| Compound | Symmetry | Theory | Result | measured |
|---|---|---|---|---|
| LiRaGaF6 | P312, No. 149 | HSE06 hybrid DFT | computed minimum vertical gap between the valence and conduction bands 8.29 eV; computed E_gap with SO coupling 8.04 eV; computed min. direct gap (incl. SOC) 8.08 eV | - |
| (N2H6)(BF4)2 | P-1 | HSE06 hybrid DFT | computed minimum vertical gap between the valence and conduction bands 10.46 eV; computed E_gap with SO coupling 10.43 eV | - |
| ZrTiNi2Sn2 | Pm, No. 6 | HSE06 hybrid DFT | computed minimum vertical gap between the valence and conduction bands 0.57 eV; computed E_gap with SO coupling 0.57 eV; computed min. direct gap (incl. SOC) 0.57 eV | - |
| ordered CaSe0.25S0.75 | P2/c, No. 13 | HSE06 hybrid DFT | computed minimum vertical gap between the valence and conduction bands 3.25 eV; computed E_gap with SO coupling 3.19 eV | - |
| NaCuSe2 | Pnnm, No. 58 | r2SCAN meta-GGA | computed minimum vertical gap between the valence and conduction bands 1.11 eV | - |
| CeWO5 | C2/c, No. 15 | HSE06 hybrid DFT | computed minimum vertical gap between the valence and conduction bands 2.78 eV; computed E_gap with SO coupling 2.73 eV; computed min. direct gap (incl. SOC) 2.75 eV | - |
| CuSeCl | Cmce, No. 64 | HSE06 hybrid DFT | computed minimum vertical gap between the valence and conduction bands 1.09 eV | - |
| Na3H2At | I4/mmm, No. 139 | HSE06 hybrid DFT | computed minimum vertical gap between the valence and conduction bands 4.47 eV; computed E_gap with SO coupling 3.69 eV; computed min. direct gap (incl. SOC) 3.99 eV | - |
| SrMg2Ga2N4 | Cm, No. 8 | HSE06 hybrid DFT | computed minimum vertical gap between the valence and conduction bands 2.99 eV; computed E_gap with SO coupling 2.98 eV | - |
| X1-Y2SiO5 | - | HSE06 hybrid DFT | computed minimum vertical gap between the valence and conduction bands 6.70 eV; computed E_gap with SO coupling 6.52 eV | Y2SiO5 (C2/c): optical gap 6.69 eV (8 K) |
| Ba4MgRe2O12 | R3m, No. 160 | r2SCAN meta-GGA | computed minimum vertical gap between the valence and conduction bands 2.58 eV; computed E_gap with SO coupling 2.39 eV | - |
| MnN | P-1 | HSE06 hybrid DFT | computed minimum vertical gap between the valence and conduction bands 1.88 eV | - |
| Cs2TeI4Br2 | I4/mmm, No. 139 | HSE06 hybrid DFT | computed minimum vertical gap between the valence and conduction bands 2.29 eV; computed E_gap with SO coupling 1.72 eV; computed min. direct gap (incl. SOC) 2.02 eV | - |
| Na2ClF | P4/nmm | r2SCAN meta-GGA | computed minimum vertical gap between the valence and conduction bands 5.82 eV | - |
| CoH2Br2 | C2/m, No. 12 | HSE06 hybrid DFT | computed minimum vertical gap between the valence and conduction bands 4.00 eV | - |
| Li2MgSnBr6 | R3, No. 146 | HSE06 hybrid DFT | computed minimum vertical gap between the valence and conduction bands 4.00 eV; computed E_gap with SO coupling 3.87 eV; computed min. direct gap (incl. SOC) 3.94 eV | - |
| C14H12N2O3 | P-1, No. 2 | r²SCAN+rVV10 | computed minimum vertical gap between the valence and conduction bands 2.97 eV | - |
| La4As2S9 | Pbcn, No. 60 | HSE06 hybrid DFT | computed minimum vertical gap between the valence and conduction bands 2.88 eV; computed E_gap with SO coupling 2.88 eV | - |
| Rb3GaSe3 | C2/m, No. 12 | HSE06 hybrid DFT | computed minimum vertical gap between the valence and conduction bands 3.14 eV; computed E_gap with SO coupling 3.04 eV | - |
| RaSrMnAmO6 | F-43m | HSE06 hybrid DFT | computed minimum vertical gap between the valence and conduction bands 2.22 eV | - |
| rhombohedral BaBiO3 | R-3 | HSE06 hybrid DFT | computed minimum vertical gap between the valence and conduction bands 1.83 eV; computed E_gap with SO coupling 0.67 eV; computed min. direct gap (incl. SOC) 1.76 eV | - |
| K2Re3Se6 | C2/c | HSE06 hybrid DFT | computed minimum vertical gap between the valence and conduction bands 1.95 eV; computed E_gap with SO coupling 1.88 eV; computed min. direct gap (incl. SOC) 1.88 eV | - |
| P4O6 | P2_1/m, No. 11 | HSE06 hybrid DFT | computed minimum vertical gap between the valence and conduction bands 4.88 eV; computed E_gap with SO coupling 4.82 eV | - |
| Sr2YNbO6 | P2_1/c, No. 14 | HSE06 hybrid DFT | computed minimum vertical gap between the valence and conduction bands 4.92 eV; computed E_gap with SO coupling 4.88 eV | band gap 3.9 eV (powder, diffuse reflectance) |
| InGaAlSb3 | Imm2, No. 44 | r²SCAN+rVV10 | computed minimum vertical gap between the valence and conduction bands 0.63 eV; computed E_gap with SO coupling 0.43 eV | - |
| Ba2YbInSe5 | Cmc21 | HSE06 hybrid DFT | computed minimum vertical gap between the valence and conduction bands 1.50 eV | - |
| AgVP2S6 | P2/c, No. 13 | HSE06 hybrid DFT | computed minimum vertical gap between the valence and conduction bands 1.59 eV | - |
| CoSb2-type IrN2 | - | GW (G0W0@r²SCAN) | computed minimum vertical gap between the valence and conduction bands 1.45 eV; renormalisation factor Z at the valence-band maximum 0.77; QP renormalization factor Z_CBM 0.76; computed E_gap with SO coupling 0.87 eV; computed min. direct gap (incl. SOC) 1.43 eV | - |
| C10H6Ag2N10O6 | C2/c, No. 15 | HSE06 hybrid DFT | computed minimum vertical gap between the valence and conduction bands 1.98 eV; computed E_gap with SO coupling 1.94 eV | - |
| Fr2SiCl6 | Fm-3m, No. 225 | r²SCAN+rVV10 | computed minimum vertical gap between the valence and conduction bands 3.78 eV; computed E_gap with SO coupling 3.76 eV; computed min. direct gap (incl. SOC) 3.76 eV | - |
| PbInNpCl6 | P-31c | r²SCAN+rVV10 | computed minimum vertical gap between the valence and conduction bands 1.92 eV; computed E_gap with SO coupling 1.56 eV | - |
| CeGdSe3 | Pnma, No. 62 | r²SCAN+rVV10 | computed minimum vertical gap between the valence and conduction bands 0.31 eV | - |